DFT results

We ran r2SCAN+SOC on orthorhombic CaMg$_5$Ag$_2$ (100) in Immm (thickness t = 9.0 Å) and found that its work function is 3.22 eV.
When tetragonal WMo$_4$Si$_3$ (101) in I4/mcm (thickness t = 10.9 Å) is calculated with HSE, the work function is 4.48 eV.
When tetragonal Ta$_5$Rh (110) in P4/mmm (thickness t = 9.2 Å) is calculated with GGA-PBEsol, the work function is 4.68 eV.
We ran r2SCAN+SOC on tetragonal Hf$_4$CuP (101) in P4/mcc (thickness t = 4.0 Å) and found that its work function is 3.67 eV.
When a thin (101)-oriented layer of Sc$_2$ZrGa$_2$ (slab thickness of about 12 Å, indexed in the ordered cell, Ga atoms nearest the surface replaced with Sn) is calculated with r²SCAN, the work function is 3.44 eV.
We ran WC on orthorhombic NbMoPt$_4$ (110) in Pmmm (thickness t = 9.1 Å) and found that its work function is 4.99 eV.
We ran HSE on tetragonal Zr$_2$Pd$_2$AlSb (110) in I$\bar{4}$2d (thickness t = 6.6 Å) (remark: doubtful) and found that its work function is 3.80 eV.
We ran r²SCAN on a (001) film of Sc5Bi4Se (about 15 Å thick (on the ordered crystal's own axes), with In for the outermost Bi) and found that its work function is 4.61 eV.
When tetragonal InAl$_5$ (110) in P4/mmm (thickness t = 10.4 Å) is calculated with HSE, the work function is 4.19 eV.
When the (100) surface of Ag8In3 in C2/m (13.5 Å film) is calculated with GGA-PBEsol, the work function is 4.23 eV.
When the (11-20) surface of Mg4Ir2GeSi in P-6m2 (4.2 Å film) is calculated with r2SCAN+SOC, the work function is 3.87 eV.
We ran HSE on tetragonal SrAgZnSi$_2$ (100) in I$\bar{4}$m2 (thickness t = 6.4 Å) and found that its work function is 3.78 eV.
When eta-AuSn$_4$ (010) in Ccce (thickness t = 17.6 Å) is calculated with GGA-PBEsol, the work function is 4.10 eV.
We ran HSE on tetragonal VZnGa$_2$ (100) in I$\bar{4}$m2 (thickness t = 5.4 Å) (remark: doubtful) and found that its work function is 4.30 eV.
When the (001) surface of HfCoGe in Pnma (10.7 Å film) is calculated with vdW-DF-C09, the work function is 3.48 eV.
When tetragonal Ca$_3$Ag$_2$ (100) in P4/mbm (thickness t = 16.0 Å) is calculated with r²SCAN, the work function is 2.89 eV.
When a thin (11$\bar{2}$0)-oriented layer of W$_2$Al (~13 Å slab cut parallel to {110} of the cubic parent structure, with Cu occupying the outermost Al sites) is calculated with GGA-PBEsol, the work function is 4.89 eV.
When a (010) film of Nb2C (about 8 Å thick) is calculated with rev-vdW-DF2, the work function is 3.63 eV.
When the (110) surface of FeSi2 in P4/mmm (11.4 Å film) is calculated with HSE, the work function is 4.89 eV. Measurements on FeSi2 (Cmce) find a work function of 4.7 eV (film, ultraviolet photoelectron spectroscopy).
We ran GGA-PBEsol on the (10-10) surface of CaZnIn in P-62m (12.6 Å film) and found that its work function is 3.11 eV.
We ran GGA-PBEsol on a thin (100)-oriented layer of Sc$_2$Se (around 7 angstroms thick, outermost scandium swapped out for indium) and found that its work function is 4.35 eV.
When tetragonal Ta$_2$Nb$_2$Mn (110) in I4/mmm (thickness t = 8.9 Å) is calculated with r2SCAN+rVV10, the work function is 4.64 eV.
When monoclinic RuCo$_2$Ni$_2$ (100) in C2/m (thickness t = 3.6 Å) is calculated with HSE (remark: doubtful), the work function is 4.31 eV.
We ran r²SCAN on a thin (10$\bar{1}$0)-oriented layer of MgScCu$_2$ (slab thickness of about 11 Å, indexed in the ordered cell, Cu atoms nearest the surface replaced with Pd) and found that its work function is 3.71 eV.
We ran DFT-LDA on tetragonal NiAlNO (100) in P4/nmm (thickness t = 7.1 Å) and found that its work function is 4.54 eV.
When tetragonal CaCo$_4$In$_6$ (001) in I$\bar{4}$2m (thickness t = 4.8 Å) is calculated with r²SCAN, the work function is 4.17 eV.
We ran DFT-LDA on monoclinic Sc$_3$TeSe (010) in P2$_1$/m (thickness t = 5.8 Å) (remark: doubtful: the cell's symmetry or starting geometry may have kept it from a lower structure) and found that its work function is 3.00 eV.
We ran r2SCAN+rVV10 on hexagonal La$_2$CrAl$_3$ (10$\bar{1}$0) in P6$_3$/mmc (thickness t = 9.9 Å) and found that its work function is 2.86 eV.
When orthorhombic TiPSe (100) in Immm (thickness t = 10.0 Å) is calculated with v2-sregTM, the work function is 4.92 eV.
When orthorhombic Zr$_6$FeCo$_5$ (010) in Cmmm (thickness t = 6.7 Å) is calculated with HSE (remark: doubtful), the work function is 3.90 eV.
When a freestanding sheet of monoclinic HfZrTa$_2$Se$_8$ in C2/m (1-layer) is calculated with r2SCAN+D3(BJ), the work function is 4.98 eV.
When monoclinic Ti$_5$V$_3$C$_2$N$_2$ (010) in Cm (thickness t = 3.4 Å) is calculated with GGA-PBEsol, the work function is 3.62 eV.